Calculated properties

compound  space group  functional  remark  formation enthalpy [eV/atom]  experiment
monoclinic InTl3Ba4As4  Cm, No. 8  PET-OMat-S (machine-learned potential)  -  -0.72  -
tetragonal PdRh2Sb  I4/mmm, No. 139  optB88-vdW  doubtful: it includes the strain energy of another functional's geometry  -0.14  -
orthorhombic AlZr2Zn3Ir6  Immm, No. 71  GGA-PBEsol  -  -0.62  -
tetragonal ordered ZnS0.6Te0.4  I-4m2, No. 119  GGA-PBEsol  -  -0.61  -
Ga3BP4  R3m  GGA-PBEsol  -  -0.23  -
Hf4CN  I-4m2  r²SCAN+SOC  -  -1.04  -
AgGaSiSe4  I-4  PET-OMAD-S (machine-learned potential)  -  -0.42  -
SrPbSSe  P4/mmm  HSE  -  -1.42  -
orthorhombic MgCaGe3  Pmn21, No. 31  r²SCAN  -  -0.24  -
cubic BNbO4  F-43m, No. 216  GGA-PBEsol  -  -2.53  -
trigonal SnZr2HfC4  P3m1, No. 156  r²SCAN  -  -0.19  -
tetragonal Pt2WMg  P4/mmm, No. 123  HSE  doubtful: it includes the strain energy of another functional's geometry  -0.56  -
tetragonal ZnRhTi  P4mm, No. 99  HSE  -  -0.67  -
tetragonal ordered Hf0.5Ti1.5Cu  P4mm, No. 99  r²SCAN  -  -0.12  -
monoclinic HfNi  P21/m, No. 11  SevenNet-l3i5 (machine-learned potential)  doubtful  -0.54  HfNi (Cmcm): formation enthalpy -96.6 kJ/mol (298 K, direct synthesis calorimetry)
tetragonal PbCa4Te5  I4/mmm, No. 139  optB88-vdW  doubtful: it includes the strain energy of another functional's geometry  -1.49  -